Computed values

hybrid DFT (HSE06) predicts that Cu2CdGeTe2Se2 [Fmm2, No. 42] has a calculated band gap of 0.58 eV.
r2SCAN+rVV10 gives a (010)-oriented CdInSbTe surface [Pmn21, No. 31] a surface energy of 0.36 J/m².
r2SCAN+rVV10 predicts that hexagonal Ge2Sb2Te5 [P-3m1, No. 164] has a formation energy of -0.07 eV per atom. When Ge2Sb2Te5 (P-3m1) is measured, the formation enthalpy is -96.16 kJ/mol (layered tetradymite-like, 298 K, silver-saturated, extrapolated from 455-505 K, EMF of galvanic cells).
DFT (r2SCAN) gives SrSeO4 [I41/a, No. 88] a magnetic moment of 0.00 μB per atom.
DFT (r2SCAN) gives ordered Mn5Ge1.5Si1.5 [P-62m, No. 189] a magnetic moment of 1.82 μB per atom.
DFT (r2SCAN) gives Cs2CeCl6 [P-3m1, No. 164] a density of 3.43 g/cm³, an energy above competing phases of -88 meV/atom and a cohesive energy of 3.83 eV/atom.
the RPA on formation and cohesion (on r2SCAN's orbitals) gives half-Heusler LiMgP [F-43m] a formation energy by the RPA of -0.92 eV per atom and a cohesive energy by the RPA of 2.97 eV per atom.
DFT (r2SCAN) gives the (310) surface of Mg3SbN [Pm-3m] a surface energy of 1.09 J/m².
hybrid DFT (HSE06) gives BiSb3S6 [P21/m] a calculated least direct gap of 1.51 eV and a calculated band gap with spin-orbit coupling of 1.24 eV.
DFT (r2SCAN) gives Li2MgGeO4 [Pc, No. 7] a magnetic moment of 0.00 μB per atom.
DFT (r2SCAN) gives YFe6Ga6 [Immm, No. 71] a density of 7.57 g/cm³, an energy above competing phases of -4 meV/atom, a cohesive energy of 4.06 eV/atom and a states at Fermi level of 0.42 per eV per atom.
DFT (r2SCAN) predicts that Ba2SrWO6 [Fm-3m, No. 225] has a formation energy of -2.97 eV per atom.
DFT-PBEsol gives Ti5Ga4 [P63/mcm, No. 193] a volume of 15.5 Å³ per atom. Measurements on Ti5Ga4 (P63/mcm) find a volume of 16.21 Å³/atom (diffraction).
derived from ABINIT (r2SCAN) and from the RPA on formation and cohesion (on r2SCAN's orbitals) predicts that zinc-blende MgS has an excess of the RPA's formation energy over the functional's of -0.07 eV per atom.
DFT (r2SCAN) predicts that DyCo3NiC [P6/mmm, No. 191] has a volume of 11.7 Å³ per atom.
r2SCAN+rVV10 gives Rb3DyO3 [C2/m, No. 12] a volume of 23.3 Å³ per atom.
r2SCAN+rVV10 gives CuGa3As2Te2 [P-4m2, No. 115] a volume of 24.6 Å³ per atom.
r2SCAN, at 300 K with vibrations gives W2CoB2 [Immm, No. 71] a volume at 300 K with vibrations by r2SCAN of 10.24 Å³ per atom. Measurements on it find a volume of 10.26 Å³/atom (diffraction).
r2SCAN+rVV10 gives a (10-10)-oriented Sc2SnN surface [P63/mmc, No. 194] a work function of 3.43 eV.
the RPA on formation and cohesion (on r2SCAN's orbitals) predicts that ZnBeGe2N4 [I-4, No. 82] has a formation energy by the RPA of -0.50 eV per atom and a cohesive energy by the RPA of 4.39 eV per atom.
DFT (r2SCAN) predicts that SrH2 [Fm-3m, No. 225] has a formation energy of -0.64 eV per atom. In the lab, SrH2 (α, PbCl2 type, Pnma) shows a formation enthalpy of -177 kJ/mol (298 K).
r2SCAN+rVV10 gives Sr(SH)I [P63mc, No. 186] a formation energy of -1.42 eV per atom.
DFT (r2SCAN) predicts that MgCo2Si [P4/mmm, No. 123] has a calculated band gap of 0.00 eV.
r2SCAN+rVV10 gives Ag2MgSiTe4 [I-42m] a formation energy of -0.29 eV per atom.